| formula | symmetry | system | method | volume per atom [Å3/atom] | lab value |
|---|---|---|---|---|---|
| RuBr3 | P63/mcm | -1.2% biaxial strain in the (0001) plane | PBE+D3(BJ) | 25 | unstrained RuBr3 (P63/mcm): volume = 26.69 Å³/atom (293 K, diffraction) |